Calculated properties

Task: estimate the r2SCAN+D3(BJ) result for TaSn3Se8 (P2/m) (-0.5% equibiaxial strain in (010)).
Answer: density of states N(E) averaged over approximately E_F ± 0.4 eV 0.180 states/eV per atom, ΔE vs. the undeformed cell 0.373 meV per atom and mean in-plane stress σ_∥ (positive = tensile) -0.415 GPa

Task: estimate the DFT (LDA) result for TiRuPt2Si8 (P2/m) (at a pressure of 4 GPa).
Answer: density of states N(E) averaged over approximately E_F ± 0.4 eV 0.393 states/eV per atom

Q: What does DFT-r2SCAN give for Mn3SnN (R-3m) (+0.8% equibiaxial strain in (0001))?
A: The density of states N(E) averaged over approximately E_F ± 0.4 eV is 0.412 states/eV per atom and the largest local spin magnetic moment μ_spin is 2.941 μ_B.
In experiments on unstrained Mn3SnN (Pm-3m), the ordered moment is 2.5 μB (powder, for Mn, 250 K, neutron diffraction).

Q: What does vdW-DF give for Mo3ReS8 (Imm2) (-0.5% equibiaxial strain in (010))?
A: The density of states N(E) averaged over approximately E_F ± 0.4 eV is 0.279 states/eV per atom, the ΔE vs. the undeformed cell is 0.505 meV per atom and the mean in-plane stress σ_∥ (positive = tensile) is -0.809 GPa.

Task: estimate the PBE+D3(BJ) result for ScB5P6 (P-62m) (at a pressure of 2 GPa).
Answer: density of states N(E) averaged over approximately E_F ± 0.4 eV 0.145 states/eV per atom

Task: estimate the GFN1-xTB (tight binding) result for spinel MgTi2O4.
Answer: density of states N(E) averaged over approximately E_F ± 0.4 eV 0.943 states/eV per atom

Task: estimate the DFT-PBE result for PtCrO2 (C2/m) (+3% uniaxial strain along [001]).
Answer: density of states N(E) averaged over approximately E_F ± 0.4 eV 0.222 states/eV per atom, largest local spin magnetic moment μ_spin 2.652 μ_B, ΔE vs. the undeformed cell 11.03 meV per atom and axial stress under uniaxial loading (tensile positive) 10.92 GPa

Q: What does DFT-PBE give for spinel HgCr2S4?
A: The density of states N(E) averaged over approximately E_F ± 0.4 eV is 0.069 states/eV per atom, the electron spin polarization in an energy window around E_F is 37.27 % and the largest local spin magnetic moment μ_spin is 2.870 μ_B.
Measurements on it find an ordered moment of 2.7 μB (for Cr, 1.5 K, neutron powder diffraction).